According to PBE0-1/3, antiperovskite Ba₃OSn (biaxial ε_∥ = +1.2%, (110) plane) (remark: doubtful: the k-mesh, or the interpolation on it, may be too coarse) has a calculated lowest direct band-gap energy E_dir of 0.644 eV.
According to PBEsol, Cr2NiAu in P4/mmm has a formation enthalpy of 0.2 eV/atom.
According to GAM, AuFe in R-3m (remark: doubtful) has an average Fermi velocity of 3.801 10⁵ m/s.
At the PBEsol level, BFe₂Ni in I-4 (+1% axial strain along [001] at fixed cross-section) shows an electronic density of states near the Fermi level (within about 0.4 eV) of 0.928 states/eV per atom, a spin polarization near the Fermi level of -19.78 %, a highest spin magnetic moment among all atomic sites of 1.909 Bohr magnetons, a strain-induced change in total energy of 1.282 meV atom⁻¹ and a longitudinal stress in uniaxial tension (+) or compression (−) of 4.107 GPa.
At the PBEsol level, Bi-IV in Cmce (-1% uniaxial strain along [010]) shows an a-axis lattice constant of 11.40 Å, a b lattice parameter of 6.594 Å, a lattice constant c of 6.551 Å, a mass per unit volume of 11.28 g/cm3, an average nearest-neighbor distance ⟨d_NN⟩ of 3.291 Å and a minimum distance from Bi to its nearest neighbors of 3.245 Å. In the lab, Bi (Cmce) shows a = 4.53, c = 4.87 Å (film, 1 layer, 295 K, STM, on the paper's own axes). In the lab, unstrained Bi (native bismuth, R-3m) shows a density of 9.8 g/cm³.
At the GW (G0W0@r²SCAN) level, stannite Cu₂SiTe₄Zn in I-42m (biaxial ε_∥ = -1.5%, (110) plane) shows a calculated band gap of 0.8 eV. Experiment gives unstrained Cu2SiTe4Zn (stannite, I-42m) a band gap of 1.47 eV (300 K, direct).
At the optB88-vdW level, Ga₄Hg₂In in C2/m shows a calculated band gap of 0.0 eV.
According to PBEsol+DMFT, C₄Cr₄Sc in I4/m (constrained to the YCr₄C₄ lattice) has a largest screened d-shell local moment in the paramagnetic phase of 0.301 Bohr magnetons, a largest instantaneous d-shell moment m_inst of 1.878 Bohr magnetons and a ratio of the quasiparticle effective mass to the band mass of 1.304.
At the PET-MAD-S 1.6 (machine-learned potential) level, C₃H₉Br₂IS in C2/c (external pressure of 4 GPa) shows a lowest ω_opt(Γ) (< 0 if imaginary) of 26.11 1/cm.
According to r²SCAN, V2MoFe in Fm-3m has an electronic density of states near the Fermi level (within about 0.2 eV) of 0.381 states/eV per atom, a polycrystalline shear modulus in the Voigt-Reuss-Hill approximation of 119.3 GPa, a polycrystalline Young's modulus (Hill) of 307.5 GPa, an elastic constant C11 of 475.6 GPa, an elastic constant C12 of 126.0 GPa and an elastic constant C44 of 92.00 GPa.
According to PBEsol, CuHSe in Ama2 has a formation enthalpy of 0.0 eV/atom.
At the HSE06 level, Co₄Ir₂MoTi in Amm2 shows a formation enthalpy of 0.0 eV/atom.
According to r²SCAN, Fe₄RuTi₅ in P4/mmm (ε_[110] = +2.4%, uniaxial) has a calculated band gap of 0.0 eV.
At the r²SCAN level, GaRh₈ in I4/mmm (constrained to the Mn₈Ga lattice) (remark: doubtful) shows an electronic density of states near the Fermi level (within about 0.2 eV) of 1.064 states/eV per atom.
At the HSE06+D3 level, IN₃O₃Ru in P6₃mc shows a calculated lowest direct band-gap energy E_dir of 1.920 eV.
At the HLE17 level, a two-dimensional structure of In₂SeTe (remark: doubtful) shows a conduction band minimum below the vacuum level of 5.6 eV.